First-principles data

Y₃PdLi₂ (P4/mmm) | MS-PBEl | DOS within ~0.2 eV of E_F 0.918 states/eV per atom
Sc₂InGaO₆ (R3) | DFT-PBEsol | conduction-band effective mass 0.42 m_0
YAuZn₂Ge (I4mm) | DFT-r2SCAN | DOS within ~0.2 eV of E_F 0.266 states/eV per atom | G_H 46.73 GPa | E_Hill 121.1 GPa | elastic stiffness constant C11 159.3 GPa | elastic stiffness constant C12 60.63 GPa | elastic stiffness constant C13 70.24 GPa
wurtzite indium monoarsenide | GFN1-xTB (tight binding) | cell volume per atom 28.1 Å³/atom; vs experimental value: InAs (F-43m): volume 27.79 Å³/atom (diffraction)
SrCaMg₂Zn₂Ge₄ (C222), +2% uniaxial strain along [001] | DFT-PBEsol | DOS within ~0.2 eV of E_F 0.330 states/eV per atom | total energy per atom referenced to zero strain 1.331 meV per atom | uniaxial stress (tension positive) 1.181 GPa
BiInO₃ (bismuth indate) (Pna2₁), +0.8% uniaxial strain along [010] | DFT-PBEsol (remark: doubtful) | orientationally averaged effective hole mass (harmonic average) 2.707 m_0
SnHfBr₆ (C2/m) | DFT (LDA) | cell volume per atom 30.5 Å³/atom
ZnBeSeTe (P3m1) | DFT-r2SCAN | calculated minimum vertical band gap 1.669 eV
SO₂ (sulfurous anhydride) (P2₁) | QSGW | calculated minimum vertical band gap 7.874 eV
PbHfS₃ (R3c), -2.4% biaxial strain in the (0001) plane, other dimensions held | DFT-PBEsol | calculated minimum vertical band gap 1.162 eV
Ti₂Co₄AlIr (P4/mmm) | MACE-MPA-0 (machine-learned potential) (remark: without LO-TO splitting) | highest-frequency Γ mode without LO–TO splitting 395 cm^-1
BaMo2O4 (I41/amd) | DFT-PBEsol | magnetization M 0.00 μB per atom
Ir8Ni (I4/mmm), +0.75% uniaxial strain along [100] | DFT-HSE06 | calculated band gap 0.00 eV
Mn₃Ir (I4/mmm) | optB88-vdW | magnetization M 0.30 μB per atom
Ti₂CrMo (P4/mmm), on the lattice of V2CrMo | DFT-r2SCAN | average distance from each atom to its closest neighbor 2.584 Å | average of the 8 shortest interatomic distances from the Ti site 2.584 Å
Ru7Co (Fm-3m), +1.6% biaxial strain in the (001) plane, other dimensions held | TASK | DOS within ~0.2 eV of E_F 1.046 states/eV per atom
In₄Al₂PAs₅ (P3m1) | GAM | cell volume per atom 27.7 Å³/atom
InFeB₂O₆ (R3̄), spins parallel | DFT-PBEsol | magnetization M 0.50 μB per atom
AgCuPS₄ (I4̄) | MACE-MPA-0 (machine-learned potential) | elastic stiffness constant C44 13.96 GPa | Poisson's ratio (Hill) 0.353 | longitudinal sound speed in the polycrystalline material 3.441 km s⁻¹ | polycrystalline transverse sound velocity 1.640 km s⁻¹ | Debye characteristic temperature from elastic data 195.7 K
Mg₂GeO₄ (magnesium orthogermanate) (Cmc2₁) | DFT (LDA) (remark: doubtful: it includes the strain energy of another functional's geometry) | ΔH_f -2.60 eV/atom
Rn (P63/mmc) | r2SCAN+D3(BJ) | elastic stiffness constant C13 1.40 GPa | elastic stiffness constant C33 7.01 GPa | elastic stiffness constant C44 1.69 GPa | Poisson's ratio (Hill) 0.249
HfVPd10 (C2/m) | PET-OMat-S (machine-learned potential) | cell volume per atom 15.4 Å³/atom
Sc₂IrCoGa₄ (Amm2) | SevenNet-0 (machine-learned potential) | G_H 27.50 GPa | E_Hill 76.66 GPa | Poisson's ratio (Hill) 0.394 | longitudinal sound speed in the polycrystalline material 4.466 km s⁻¹ | polycrystalline transverse sound velocity 1.869 km s⁻¹ | Debye characteristic temperature from elastic data 248.0 K
K₃MoSe₄ (I4̄3m) | DFT-PBEsol | cell volume per atom 30.6 Å³/atom
Al₃B₃N₄As₂ (P3m1), -1.5% biaxial strain in the (0001) plane, other dimensions held | r2SCAN+rVV10 | DOS within ~0.4 eV of E_F 0.093 states/eV per atom | total energy per atom referenced to zero strain 6.437 meV per atom | mean in-plane stress (negative in compression) -5.903 GPa
TiAlO₃ (Pnma), +4.5% biaxial strain in the (001) plane | DFT-r2SCAN | DOS within ~0.4 eV of E_F 0.253 states/eV per atom | spin polarisation near the Fermi level 99.88 % | maximum spin magnetic moment on a single atom 0.931 μ_B | total energy per atom referenced to zero strain 51.49 meV per atom | mean in-plane stress (negative in compression) 19.13 GPa
AsS₂ (C2) | r2SCAN+D3(BJ) | ΔH_f -0.19 eV/atom
C₁₂H₁₂S₄ (P2₁/c), at 8 GPa | rVV10 (remark: doubtful: the cell isn't fully relaxed) | cell volume per atom 8.1 Å³/atom; vs experimental value: C12H12S4 (P21/c) at ambient pressure: volume 10.66 Å³/atom (296 K, diffraction)
Co₂Pt₅Ni₃ (C2/m) | PBEsol+SOC | DOS within ~0.2 eV of E_F 1.308 states/eV per atom | maximum spin magnetic moment on a single atom 1.871 μ_B | maximum absolute local orbital moment 0.098 μ_B
Cs₆BiSbS₆ (R3m) | DFT-r2SCAN | optical absorption threshold at 10 per micron 3.182 eV | reflectivity at 589 nm 14.59 % | n at 589 nm 2.236 | absorption index k at 589 nm 0.000 | n at 193 nm 1.686 | absorption index k at 193 nm 1.151
Ni5Cu2Au2 (Immm) | DFT-PBEsol | DOS within ~0.2 eV of E_F 1.367 states/eV per atom | spin polarisation near the Fermi level -59.63 % | maximum spin magnetic moment on a single atom 0.370 μ_B
AgPtCu₂ (P2/c), -1% biaxial strain in the (001) plane | DFT-r2SCAN | DOS within ~0.2 eV of E_F 0.345 states/eV per atom | total energy per atom referenced to zero strain 2.615 meV per atom | mean in-plane stress (negative in compression) -2.968 GPa